Computed values

GGA-PBEsol predicts that Nb4InC3 (P63/mmc) has a density of states within about 0.4 eV of the Fermi level of 0.272 states/eV per atom.

PET-OMat-S (machine-learned potential) predicts that TaSi4C5 (P3m1, no. 156) (under biaxial strain of -1.5% in the (0001) plane) has a volume of 11.0 Å³ per atom.

GGA-PBE predicts that naquite (iron monosilicide) (ε_[001] = +0.8%, uniaxial) (remark: doubtful: the gap is so narrow that the bands may be crossed or inverted) has a theoretical smallest direct gap of 0.163 eV. As measured, unstrained FeSi (cubic FeSi (B20), P213) has a smallest direct gap of 0.07 eV (single crystal, 7 K, spectroscopic ellipsometry).

r²SCAN+D4 gives CsSe2O6 (Fd-3m, no. 227) a bulk modulus of 136 GPa.